At the r²SCAN level, Y4IrAl3 [Pmm2] shows a G-modulus of 32.2 GPa, a Young's modulus of elasticity of 83.7 GPa, a ν of 0.30, a mass density of 5.44 g/cc, a bulk modulus of 67.4 GPa and a universal anisotropy index A^U of 1.5.
At the r²SCAN level, Cu2NiGeS4 [C2] shows a G-modulus of 36.2 GPa, a Young's modulus of elasticity of 94.8 GPa, a ν of 0.31, a mass density of 4.48 g/cc, a bulk modulus of 83.4 GPa and a universal anisotropy index A^U of 0.83.
At the r2SCAN+U level, Na3Fe(PO4)2 [C2/c] shows a G-modulus of 46.1 GPa, a Young's modulus of elasticity of 117 GPa, a ν of 0.27, a mass density of 3.31 g/cc, a bulk modulus of 82.2 GPa and a universal anisotropy index A^U of 0.48.
At the r²SCAN level, Ba2Ir4In13 [Cmc21] shows a G-modulus of 38.7 GPa, a Young's modulus of elasticity of 99.6 GPa, a ν of 0.29, a mass density of 9.30 g/cc, a bulk modulus of 77.3 GPa and a universal anisotropy index A^U of 0.09.
At the r²SCAN level, Ca2Ir4AlSi3 [P-4m2] shows a G-modulus of 61.0 GPa, a Young's modulus of elasticity of 163 GPa, a ν of 0.33, a mass density of 9.42 g/cc, a bulk modulus of 161 GPa and a universal anisotropy index A^U of 0.18.
At the r²SCAN level, ZrNiAl2 [Cmcm] shows a G-modulus of 82.1 GPa, a Young's modulus of elasticity of 206 GPa, a ν of 0.25, a mass density of 5.41 g/cc, a bulk modulus of 138 GPa and a universal anisotropy index A^U of 0.72.
According to r2SCAN+U, BiMn2O5 [Pbam] has a G-modulus of 72.0 GPa, a Young's modulus of elasticity of 185 GPa, a ν of 0.29, a mass density of 7.08 g/cc, a bulk modulus of 137 GPa and a universal anisotropy index A^U of 0.38. Measurements on it find a density of 7.121 g/cm³ (X-ray density) and a bulk modulus of 138 GPa (synchrotron powder XRD in diamond anvil cell).
At the r2SCAN+rVV10 level, Ba4Bi3 [I-43d] shows a G-modulus of 13.9 GPa, a Young's modulus of elasticity of 35.9 GPa, a ν of 0.29, a mass density of 6.57 g/cc, a bulk modulus of 28.2 GPa and a universal anisotropy index A^U of 0.53.
According to r²SCAN, Sc3MgPt4 [P4/mmm] has a G-modulus of 40.9 GPa, a Young's modulus of elasticity of 112 GPa, a ν of 0.37, a mass density of 11.3 g/cc, a bulk modulus of 144 GPa and a universal anisotropy index A^U of 1.2.
At the r²SCAN level, Mg2ZrFeRh4 [P4/mmm] shows a G-modulus of 82.1 GPa, a Young's modulus of elasticity of 212 GPa, a ν of 0.29, a mass density of 8.42 g/cc, a bulk modulus of 167 GPa and a universal anisotropy index A^U of 0.02.
According to r²SCAN, SrRh2Si2 [Fddd] has a G-modulus of 46.5 GPa, a Young's modulus of elasticity of 122 GPa, a ν of 0.32, a mass density of 6.05 g/cc, a bulk modulus of 106 GPa and a universal anisotropy index A^U of 0.78.
According to r²SCAN, Gd2Si2O7 [P21/c] has a G-modulus of 59.7 GPa, a Young's modulus of elasticity of 157 GPa, a ν of 0.31, a mass density of 5.47 g/cc, a bulk modulus of 136 GPa and a universal anisotropy index A^U of 1.4. When Gd2Si2O7 (phase not stated) is measured, the density is 5.34 g/cm³.
At the r²SCAN level, Sc2Al [P63/mmc] shows a G-modulus of 50.8 GPa, a Young's modulus of elasticity of 124 GPa, a ν of 0.22, a mass density of 3.04 g/cc, a bulk modulus of 73.2 GPa and a universal anisotropy index A^U of 0.16.
According to r²SCAN, Ti2VPdN [P4/mmm] has a G-modulus of 105 GPa, a Young's modulus of elasticity of 268 GPa, a ν of 0.27, a mass density of 6.68 g/cc, a bulk modulus of 198 GPa and a universal anisotropy index A^U of 0.36.
According to r²SCAN, Y3Ni2Zn4 [C2/m] has a G-modulus of 23.4 GPa, a Young's modulus of elasticity of 64.0 GPa, a ν of 0.37, a mass density of 6.32 g/cc, a bulk modulus of 74.6 GPa and a universal anisotropy index A^U of 0.44.
At the r²SCAN level, Cd4SiS6 [Cc] shows a G-modulus of 19.2 GPa, a Young's modulus of elasticity of 50.0 GPa, a ν of 0.30, a mass density of 4.32 g/cc, a bulk modulus of 41.9 GPa and a universal anisotropy index A^U of 0.05. Measurements on Cd4SiS6 (Cc) find a density of 4.446 g/cm³ (monoclinic, single crystal, X-ray density).